DFT results

1. low quartz (SiO2), at p = 4.5 GPa: LDA volume 11.0 Å³/atom [measured: SiO2 (P3221) at ambient pressure: volume = 12.54 Å³/atom (diffraction)]
2. ZnCu2Au in P4/mmm: HSE06 calculated band gap 0.00 eV